{"compound": "CuTaS3", "space_group": "Pnma", "measured": "volume 19.80 Å³/atom (diffraction)", "method": "DFT (PBE)", "atomic volume [Å³ per atom]": 20}
{"compound": "monoclinic Rb2KVF6", "space_group": "P2_1/c, #14", "method": "r2SCAN+U", "calculated VBM–CBM gap [eV]": 1.9}
{"compound": "monoclinic MnAl2O5", "space_group": "C2/c, #15", "method": "r2SCAN+U", "ρ [g/cm³]": 4.36, "formation energy with respect to competing phases [meV/atom]": 13}
{"compound": "trigonal AgAlS2", "space_group": "P3m1, #156", "measured": "AgAlS2 (chalcopyrite, I-42d): density 3.94 g/cm³", "method": "r2SCAN meta-GGA", "ρ [g/cm³]": 4.50, "formation energy with respect to competing phases [meV/atom]": 75}
{"compound": "KPd3As2", "space_group": "R-3m", "method": "r2SCAN meta-GGA", "magnetization M [μ_B/atom]": 0.0}
{"compound": "orthorhombic BaCdGa4O8", "space_group": "Imm2, #44", "method": "HSE06 hybrid DFT", "calculated direct band gap [eV]": 4.07, "ρ [g/cm³]": 5.65, "formation energy with respect to competing phases [meV/atom]": 16}
{"compound": "orthorhombic SrBCCl", "space_group": "Cmce, #64", "method": "r2SCAN meta-GGA", "magnetization M [μ_B/atom]": 0.0}
{"compound": "tetragonal Zn5TeSe4", "space_group": "I-4m2, #119", "method": "r2SCAN meta-GGA", "ρ [g/cm³]": 5.36, "formation energy with respect to competing phases [meV/atom]": 15, "cohesive energy (E_coh) [eV atom⁻¹]": 2.75}
{"compound": "Be2CrF7", "space_group": "P63/mmc", "method": "r2SCAN+U", "atomic volume [Å³ per atom]": 15}
{"compound": "CsInSn2Te6", "space_group": "P1", "method": "r2SCAN+rVV10, from the elastic constants", "longitudinal elastic wave velocity of the polycrystalline aggregate [km/s]": 2.34, "S-wave velocity VS of the polycrystalline aggregate [km/s]": 1.31, "θD from the elastic constants Cij [K]": 125}
{"compound": "Rb2BeF4", "space_group": "Pnma", "method": "r2SCAN meta-GGA", "magnetization M [μ_B/atom]": 0.0}
{"compound": "tetragonal AuReO4", "space_group": "I4_1/a, #88", "method": "HSE06 hybrid DFT", "calculated direct band gap [eV]": 2.51}
{"compound": "CsMnFeTe3", "space_group": "C2/m", "method": "r2SCAN+rVV10", "energy advantage of parallel spin alignment over the best alternative arrangement [meV per magnetic atom]": -336}
{"compound": "tetragonal BaGa2Se4", "space_group": "I422, #97", "method": "DFT (PBE)", "formation energy [eV atom⁻¹]": -1.1}
{"compound": "monoclinic MnFe4F15", "space_group": "C2, #5", "method": "r2SCAN+U", "max. atomic moment [Bohr magnetons]": 4.08, "net magnetization [T]": 0.00, "energy advantage of parallel spin alignment over the best alternative arrangement [meV per magnetic atom]": -106}
{"compound": "EuNi5InAs2", "space_group": "P4/mmm", "method": "r2SCAN meta-GGA", "max. atomic moment [Bohr magnetons]": 6.80, "net magnetization [T]": 0.00, "abs(P(EF)) [%]": 0.0, "energy advantage of parallel spin alignment over the best alternative arrangement [meV per magnetic atom]": -4}
{"compound": "Li10Sm2Zn3", "space_group": "I4/mmm", "method": "PBEsol with Hubbard-I f levels", "calculated band gap in the Hubbard-I approximation (zero or set by a 4f level) [eV]": 0.0}
{"compound": "tetragonal Ag2Se", "space_group": "I4_1/acd, #142", "system": "no spin", "measured": "Ag2Se (P212121): cohesive energy 2.91 eV per atom (heats of formation); Ag2Se (orthorhombic, P212121): density 8.237 g/cm³ (293 K, X-ray diffraction)", "method": "r2SCAN meta-GGA", "ρ [g/cm³]": 7.78, "cohesive energy (E_coh) [eV atom⁻¹]": 2.85, "N(EF) [per eV per atom]": 0.019}
{"compound": "HgCdTe2", "space_group": "Pbam", "method": "r2SCAN+rVV10", "magnetization M [μ_B/atom]": 0.0}
{"compound": "tetragonal RbRuP", "space_group": "P4/nmm, #129", "method": "rev-vdW-DF2", "atomic volume [Å³ per atom]": 29}
{"compound": "LuURh2", "space_group": "Fm-3m", "method": "r2SCAN meta-GGA", "magnetization M [μ_B/atom]": 0.6}
{"compound": "hexagonal LaCoNi4", "space_group": "P-6m2, #187", "measured": "LaCoNi4 (CaCu5 type, P6/mmm): formation enthalpy -147.3 kJ/mol, or -0.2544 eV/atom (298 K)", "method": "r2SCAN meta-GGA", "formation energy [eV atom⁻¹]": -0.1}
{"compound": "CaBeF4", "space_group": "I41/amd", "method": "r2SCAN+rVV10", "bulk modulus B [GPa]": 85}
{"compound": "Nd2CoPtO6", "space_group": "P21/c", "method": "r2SCAN+U", "maximum spin polarization of the current over all directions [%]": 0.0, "maximal altermagnetic spin-splitting energy [eV]": 0.00, "mean altermagnetic band splitting [eV]": 0.000, "stabilization energy of the best altermagnetic state over the best non-altermagnetic state [meV per magnetic atom]": -2.7}